Computed values

| Compound | Space group | System | Theory | Remark | Result | experiment |
|---|---|---|---|---|---|---|
| K2IrMoO6 (potassium iridium molybdenum oxide) | P4/mmm, no. 123 | - | vdW-DF-cx | - | density of states within about 0.2 eV of the Fermi energy 0.440 states/eV per atom; spin polarization near EF 9.88 %; maximum spin magnetic moment on a single atom 0.290 μ_B | - |
| TiMo2N3 (titanium molybdenum nitride) | P-6m2, no. 187 | - | RPBE | - | density of states within about 0.4 eV of the Fermi energy 0.448 states/eV per atom | - |
| stannous oxide | - | 2D sheet, uniaxially strained in-plane by +4%, normal to a shortest lattice vector, remaining dimensions unchanged | HSE06@PBE | - | calculated direct band gap 3.551 eV | - |
| WMoSe4 (tungsten molybdenum selenide) | C2/m, no. 12 | -4.5% axial strain along [010] at fixed cross-section | PBE+D3(BJ) | doubtful | CBM effective mass 0.43 m0 | - |
| TiTaO4 (titanium tantalum oxide) | I-4m2, no. 119 | under uniaxial strain of +3% in the [100] direction | SevenNet-0 (machine-learned potential) | - | atomic volume 12.6 Å³/atom | - |
| 1T-Li2MnO2 | - | under uniaxial strain of +1% in the [0001] direction | PBE+U | - | magnetic moment per atom 1.00 Bohr magnetons per atom | - |
| CuNbO3 (copper niobium oxide) | R-3c, no. 167 | under uniaxial strain of -3.6% in the [1-100] direction | DFT (LDA) | doubtful: the gap is so narrow that the bands may be inverted | CBM effective mass 0.46 m0 | - |
| InGaTe2 (indium gallium telluride) | I222, no. 23 | +0.8% biaxial strain parallel to (001) | DFT-PBE | - | atomic volume 31.5 Å³/atom | - |
| FeZnAsCl | Cm | -1.2% biaxial strain in the (001) plane | PBE+D3(BJ) | - | lattice constant a 14.62 Å; unit-cell parameter b 3.987 Å; unit-cell parameter c 6.820 Å; calculated density 4.371 g/cm³; mean nearest-neighbor separation 2.369 Å; shortest Cl–X distance (X in the first shell) 2.408 Å | - |
| CdTeMoO6 | P-421m, no. 113 | - | rev-vdW-DF2 | - | lattice constant a 5.301 Å; unit-cell parameter c 9.057 Å; calculated density 5.637 g/cm³; mean nearest-neighbor separation 1.880 Å | a = 5.284, c = 9.059 Å (powder X-ray diffraction), density = 5.59 g/cm³ (tetragonal, directly measured density) |
| Ba2TiReO6 (barium titanium rhenium oxide) | Fm-3m, no. 225 | - | DFT-r2SCAN | - | calculated band gap Eg 0.00 eV | - |
| LaTaO4 | P-4m2 | - | SevenNet-l3i5 (machine-learned potential) | - | atomic volume 12.8 Å³/atom | LaTaO4 (Cmc21): volume = 13.72 Å³/atom (diffraction) |
| Hf3ZrO8 | P-42m | +2% biaxial strain in the (001) plane, other dimensions held | DFT-PBEsol | without LO-TO splitting | ω_max(Γ) 685 cm-1 | - |
| CoRu3 | R-3m | - | AM05 | doubtful | atomic volume 12.5 Å³/atom | - |
| Au-Cd-In compound AuCdIn8 | C222, no. 21 | - | PW91 | - | formation enthalpy -0.04 eV per atom | - |
| HgZnTe2 | R3m | - | DFT-PBE | - | lowest Γ-point phonon frequency excluding acoustic modes (imaginary reported as negative) 25.22 cm-1 | - |
| InAlAsSb | P3m1, no. 156 | - | PBE+rVV10L | without LO-TO splitting | ω_max(Γ) 335 cm-1 | - |
| Pb2Zn3S4Se | Imm2 | - | DFT-PBE | - | CBM effective mass 1.59 m0 | - |
| MoSSe | - | sheet | DFT-PBEsol | - | in-plane ⟨Y2D⟩ 124.5 N/m | - |
| MgCuH3F | Amm2, no. 38 | - | DFT-PBEsol | - | lowest Γ-point phonon frequency excluding acoustic modes (imaginary reported as negative) 99.78 cm-1 | - |
| Al3V3N8 | R3 | - | DFT-PBE | doubtful: it includes the strain energy of another functional's geometry | formation enthalpy -1.03 eV per atom | - |
| gallium(III) nitride | - | - | DFT-r2SCAN | - | calculated band gap Eg 2.26 eV | band gap = 3.5 eV (hexagonal, 0 K) |
| GaSbP6 | R3m, no. 160 | under biaxial strain of +2% in the (0001) plane, other dimensions fixed | DFT-PBEsol | - | mean nearest-neighbor separation 2.336 Å; shortest Sb–X distance (X in the first shell) 2.642 Å; longest Sb–X distance (X = first-shell neighbor) 2.828 Å | - |
| HfZr3O8 (hafnium zirconium oxide) | Pmm2, no. 25 | -1.6% biaxial strain parallel to (100) | PET-MAD-S 1.6+D3(BJ) (machine-learned potential) | - | lowest Γ-point phonon frequency excluding acoustic modes (imaginary reported as negative) 64.49 cm-1 | - |